Computed values

Compound & Symmetry & Case & expt. & Theory & Remark & Result \\
\hline
cesium tin(IV) iodide double perovskite & - & +1% biaxial strain in the (110) plane, other dimensions held & - & PBE+D3 & - & E$_{strain}$ 0.794 meV per atom; mean in-plane normal stress in the tension-positive convention 0.258 GPa \\
Mn$_3$IrAl$_3$Sn & P$\bar{6}$m2 & - & - & PBE & - & density of states within about 0.2 eV of the Fermi energy 0.683 states/eV per atom; near-E$_F$ spin polarization -29.71 %; maximum site-projected spin moment 1.925 μB \\
Ga5Al3As8 & P3m1 & P3m1 order with 12% unlike pairs & - & HSE06@PBE & - & calculated direct gap E$_g$,dir 1.246 eV \\
RuVSi4 & P4/mmm & - & - & PBEsol & - & density of states within about 0.2 eV of the Fermi energy 0.477 states/eV per atom \\
Sc$_2$GeSiO$_7$ & Cm & - & - & r²SCAN & doubtful & hole eff. mass (directional harmonic avg.) 2.920 m₀ \\
In$_6$As$_3$SbP$_2$ & P31m & -3% uniaxial strain along [0001] & - & PBEsol & - & E$_{strain}$ 7.445 meV per atom; longitudinal stress in uniaxial tension (+) or compression (−) -2.804 GPa \\
HfZr2Ti2N5 & R-3m & +2% uniaxial strain along [0001] & - & LDA (VWN) & - & density of states within about 0.2 eV of the Fermi energy 0.362 states/eV per atom \\
2H-tungsten diselenide & - & -2.25% biaxial strain in the (0001) plane & unstrained WSe2 (2H, P63/mmc): smallest direct gap 1.73 eV & HSE06@PBE & - & calculated direct gap E$_g$,dir 2.246 eV \\
Bi$_2$Al$_4$O$_9$ & Pbam & -2% biaxial strain in the (001) plane & unstrained Bi2Al4O9 (Pbam): volume 11.91 Å³/atom (300 K, diffraction) & PET-MAD-S 1.6 (machine-learned potential) & - & mean atomic volume 11.6 Å3/atom \\
SnGe$_7$S$_2$Se$_6$ & Pm & -1.6% biaxial strain in the (001) plane & - & PBE0@PBE & - & calculated bandgap 1.27 eV \\
silica & I4$_1$/amd & at 4 GPa & - & non-SCC DFTB (tight binding) & - & relative enthalpy ΔH vs. the P41212 polymorph 214.7 meV per atom \\
SiGe & I$\bar{4}$m2 & - & - & PBE & - & E$_f$ 0.32 eV per atom \\
FeNiSi2O6 & R-3 & - & - & MACE-MPA-0 (machine-learned potential) & - & lowest q = 0 optical phonon frequency ν$_{opt}$ (minus sign if imaginary) 125.1 cm^-1 \\
K$_2$PtH$_4$ & I4/mmm & -1.6% uniaxial strain along [100] & - & PBEsol & without LO-TO splitting & ω$_{max}$(Γ) 2060 cm^-1 \\
Al$_2$AsP & F$\bar{4}$3m & - & - & HSE06@PBE & - & calculated bandgap 2.09 eV \\
KSn$_3$P$_3$ & Pnma & -3.6% uniaxial strain along [010], other dimensions held & - & PBE & doubtful & E$_{strain}$ 9.983 meV per atom \\